Al5 Ir1 (R3̄c), -0.8% (0001) biaxial strain by RPBE -> volume 15.2 Å³/atom
Cl1 P1 Si1 (P1) by PBE+D3(BJ) (remark: doubtful: it relaxed to a cell whose proportions differ from the given one's by over 8%) -> volume 25.5 Å³/atom
monoclinic ZrO₂, +3% (001) biaxial strain by rigid-ion Morse (force field) -> volume 12.2 Å³/atom; vs experiment: unstrained ZrO2 (P21/c): volume 11.73 Å³/atom (298 K, diffraction)
Ga2 Sc1 Ta1 (Pmmm) by RPBE -> volume 18.0 Å³/atom
AlB2-type VB₂ (P6/mmm), uniaxial strain ∥ [11̄00]: -1.6% by PET-OMat-S (machine-learned potential) -> volume 7.8 Å³/atom; vs experiment: unstrained VB2 (P6/mmm): volume 7.93 Å³/atom (295 K, diffraction)
Mg3 O8 Zn5 (Pm) by DFT-PBEsol -> volume 12.5 Å³/atom
La1 O6 Y3 (Cm), uniaxial strain ∥ [001]: +1.6% by DFT-PBEsol -> volume 14.0 Å³/atom
Ge1 O8 Si3 (Cmmm) by PET-MAD-S 1.6 (machine-learned potential) -> volume 8.2 Å³/atom
Ca1 Cu2 S4 Zr1 (Pc) by DFT-PBEsol -> volume 17.1 Å³/atom
Mg2 N4 Si1 Sn1 (C2), at p = 16 GPa by DFT-r2SCAN -> volume 11.2 Å³/atom
Bi2 O2 Se1 (I4/mmm) by DFT-PBEsol -> volume 18.3 Å³/atom; vs experiment: volume 18.49 Å³/atom (diffraction)
As1 Nb1 O6 Pb1 (P312) by DFT-PBE -> volume 14.2 Å³/atom